Hf2Ta3 in C2/m | PET-OMAD-S (machine-learned potential) | lowest Γ-point phonon frequency excluding acoustic modes (imaginary reported as negative): 48.16 cm⁻¹
tetragonal ordered Sc0.5In0.5N in P4/mmm | PBEsol | Voigt–Reuss–Hill shear modulus: 122.5 GPa | Young's modulus (Voigt–Reuss–Hill average): 304.2 GPa | elastic stiffness constant C11: 386.6 GPa | elastic stiffness constant C12: 85.71 GPa | elastic stiffness constant C13: 127.3 GPa
TiW in Cmmm, (010) surface, 9.1 Å film | PBE | mean distance to the closest neighbouring atom: 2.688 angstrom | film thickness (nucleus to nucleus): 6.858 angstrom | shortest interatomic distance: 2.631 angstrom
Y4In3Cu in Im-3m | SevenNet-l3i5 (machine-learned potential) | Voigt–Reuss–Hill shear modulus: 16.93 GPa | Young's modulus (Voigt–Reuss–Hill average): 46.49 GPa | ω_max(Γ) of the simulation cell: 149.1 cm⁻¹ | enthalpy of mixing ΔH_mix from the Pm-3m end members YCu and YIn: 22.11 meV per atom | Poisson's ratio from the Hill-averaged bulk and shear moduli: 0.373 | longitudinal sound velocity v_l (polycrystalline): 3.686 km s⁻¹
γ-GaSe in R3m | HSE06@PBE | calculated E_g (direct): 1.372 eV [measured: band gap = 2.1 eV (Photoluminescence)]
ordered InTe0.5S0.5, freestanding sheet | RPBE (remark: doubtful) | E_vac − E_CBM: 3.69 eV
orthorhombic Ga2Al2SbAs3 in Amm2, neutral As on the Sb site, 48-atom cell, from the pure elements | r2SCAN | defect formation energy: -0.86 eV
tetragonal Pb2ZrTiO6 in P4mm, neutral vacancy on the O sublattice (next to 1 Zr), 30-atom cell | HSE06 | calculated widest DOS gap near the Fermi level E_F: 1.667 eV | calculated highest occupied to lowest unoccupied eigenvalue gap: 1.590 eV
eta-AuSn4 in Ccce, (001) surface, 13.0 Å film | PBEsol | DOS within ~0.2 eV of E_F: 0.471 states/eV per atom
orthorhombic Zr2HfSiO8 in Cmm2, neutral Hf on the Zr site (site 1 of 2), 24-atom cell | PBE | mean outward displacement of first-shell atoms from the defect site: -0.010 angstrom | maximum host-atom displacement Δr_max: 0.015 angstrom
trigonal Sr3Ta2NbO9 in P-3m1 | MACE-MPA-0 (machine-learned potential) | transverse sound velocity v_t of the polycrystalline aggregate: 3.234 km s⁻¹ | Debye temperature from elastic constants: 452.9 K
orthorhombic SnGeSeTe in Pmc21, freestanding sheet, 1 layer | rev-vdW-DF2 | calculated band-gap energy: 0.83 eV
rhombohedral AlBAsSb(11-20) surface in R3m, 3.9 Å film | r2SCAN+D3(BJ) (remark: doubtful: it includes the strain energy of another functional's geometry) | E_surf: 0.81 J/m^2
triclinic HfTi5N6 in P-1, O-on-N substitution (next to 2 Hf and 4 Ti), 1 in 12 | MACE-MPA-0 (machine-learned potential) | substitution energy E_sub: -1.64 eV
Mg2CdZnO4 in P3m1 | PBEsol+D3 (remark: doubtful: it includes the strain energy of another functional's geometry) | ΔE_f: -2.00 eV atom⁻¹
monoclinic ordered W0.6Mo0.4Si2(1 0 0) surface in C2/m, 8.3 Å film | r2SCAN | DOS within ~0.2 eV of E_F: 0.401 states/eV per atom